First-principles data

Q: What does DFT (r2SCAN) give for TiSc4O8 (Amm2)?
A: The formation energy is -3.71 eV per atom.

Q: What does DFT (r2SCAN) give for In4CoCa (Pmma)?
A: The density is 6.95 g/cm³, the energy above competing phases is 57 meV/atom, the cohesive energy is 2.97 eV/atom and the states at Fermi level is 0.26 per eV per atom.

Q: What does r2SCAN+rVV10 give for NaSb5Te8 (P2/m)?
A: The density is 6.06 g/cm³, the energy above competing phases is 4 meV/atom and the cohesive energy is 2.73 eV/atom.

Q: What does AMSET (on r2SCAN's bands) give for chalcopyrite CuBSe2 (wavelength: 355, thickness: 2000, diameter: 80, bias: 5, gap: HSE06, bands: semilocal)?
A: The mobility of electrons in the photodiode is 486.0 cm²/(V s) and the mobility of holes in the photodiode is 386.1 cm²/(V s).

Q: What does DFT (r2SCAN) give for dolomite CaMgC2O6?
A: The formation energy is -2.33 eV per atom.
In experiments on it, the formation enthalpy is -2314.2 kJ/mol (dolomite, 298 K).

Task: estimate the DFT (r2SCAN) result for the (20-21) surface of hexagonal Pd2Ge (P-62m).
Answer: surface energy 1.34 J/m²

Q: What does phonons alone in r2SCAN, at 300 K give for InY3N (Pm-3m)?
A: The mean free path of electrons at 300 K in r2SCAN, with any correction for spin-orbit coupling is 9.8 nm and the phonon-limited resistivity at 300 K in r2SCAN, with any correction for spin-orbit coupling is 24.85 μΩ cm.

Task: estimate the DFT (r2SCAN) result for Tl2Hf6O (Fm-3m).
Answer: volume 19.6 Å³ per atom

Task: estimate the DFT (r2SCAN) result for ErSiS (P3m1).
Answer: density 6.17 g/cm³, energy above competing phases 144 meV/atom and states at Fermi level 0.27 per eV per atom

Q: What does hybrid DFT (HSE06) give for Y2(CN2)3 (C2/m)?
A: The lattice thermal conductivity in its best direction at 300 K by the Boltzmann equation in HSE06 is 12.50 W/(m K).

Task: estimate the DFT (r2SCAN) result for Nb5ZrC5 (C2/m).
Answer: density 7.47 g/cm³, energy above competing phases 48 meV/atom, cohesive energy 7.61 eV/atom and states at Fermi level 0.33 per eV per atom

Q: What does DFT (r2SCAN) give for the (10-11) NaKO2 surface (P6_3/mmc)?
A: The surface energy is 0.51 J/m².

Q: What does HSE06 with independent particles, at long wavelengths give for CsCl2F (R3m) (wavelength: 193)?
A: The long-wave refractive index by independent particles on HSE06's bands is 1.74 and the long-wave birefringence by independent particles on HSE06's bands is 0.563.

Q: What does DFT (r2SCAN) give for TiPb4Ge3O12 (R-3m)?
A: The volume is 11.5 Å³ per atom.

Task: estimate the DFT (r2SCAN) result for A-type La2O3.
Answer: highest vibration at Γ, without the longitudinal shift 441 cm⁻¹, strongest Raman line between 120 and 400 cm⁻¹ 391 cm⁻¹, scattering efficiency of the strongest Raman line between 120 and 400 cm⁻¹ 281.7 10⁻⁹ per cm and steradian, share of the strongest Raman line between 120 and 400 cm⁻¹ in the spectrum's area 55 % and scattering efficiency of all the Raman lines between 120 and 400 cm⁻¹, longitudinal ones aside 442.8 10⁻⁹ per cm and steradian
Experiment gives it a highest zone-centre phonon of 408 cm⁻¹ (single crystal, Raman spectroscopy).

Q: What does hybrid DFT (HSE06) give for SrLa2O2(O2)2 (C2/m)?
A: The computed least direct gap is 5.03 eV.

Q: What does AMSET without the carriers' screening of phonons (r2SCAN's bands fitted to HSE06's, with spin-orbit coupling) give for TaAu3Te4 (P-43m) (temperature: 300, bands: hse06, carriers: holes, doping: 19)?
A: The mobility of holes at 300 K by AMSET is 278 cm²/(V s), the mobility of holes at 300 K by AMSET along the second-best axis is 278 cm²/(V s), the share of polar phonons in the pure crystal's scattering of holes at 300 K is 94 %, the rate at which polar phonons scatter holes in the pure crystal at 300 K is 17.3 per ps, the mobility with 10¹⁹ holes per cm³ at 300 K by AMSET is 168 cm²/(V s) and the conductivity with 10¹⁹ holes per cm³ at 300 K by AMSET is 268 S/cm.

Q: What does DFT (r2SCAN) give for SrCu4As3 (P4/mmm)?
A: The spin polarisation of the current, negative for the minority spin is 0.00 %, the lowest plasma frequency of any direction is 3.86 eV, the highest plasma frequency of any direction is 3.88 eV, the resistivity times mean free path is 19.6 10⁻¹⁶ Ω m², the resistivity times mean free path, along the best axis is 18.8 10⁻¹⁶ Ω m² and the resistivity times mean free path, along the worst axis is 20.1 10⁻¹⁶ Ω m².

Q: What does DFT (r2SCAN) give for Ni2PtSn4 (R-3m)?
A: The volume is 19.1 Å³ per atom.

Q: What does DFT (r2SCAN) give for the (102) AuBeAgSiTe4 surface (I-4)?
A: The surface energy is 0.33 J/m².

Q: What does HSEsol give for AlGaZnSiAs4 (I-4)?
A: The computed least direct gap is 1.81 eV, the computed band gap with spin-orbit coupling is 1.72 eV, the density is 4.67 g/cm³ and the energy above competing phases is 4 meV/atom.

Q: What does GW (G0W0 from r2SCAN) give for CsMg6Al5Te14 (P1)?
A: The computed band gap is 3.76 eV.

Task: estimate the DFT (r2SCAN) result for Y3C12As2 (P-3m1) (spin-orbit: if heavy).
Answer: phonon-limited resistivity at 300 K along the best direction 12.81 μΩ cm, ratio of the highest to the lowest resistivity by direction 2.90, phonon-limited resistivity at 77 K by Ziman's formula in r2SCAN, with any correction for spin-orbit coupling 2.18 μΩ cm, rise of the phonon-limited resistivity with temperature at 300 K in r2SCAN, with any correction for spin-orbit coupling 0.443 % per K, Drude lifetime of the electrons at 300 K in r2SCAN, with any correction for spin-orbit coupling 18.7 fs and plasma energy in r2SCAN, with any correction for spin-orbit coupling 3.99 eV

Q: What does DFT (r2SCAN) give for Na3AlNb2O6 (R-3m)?
A: The density is 5.02 g/cm³, the energy above competing phases is 15 meV/atom and the cohesive energy is 5.63 eV/atom.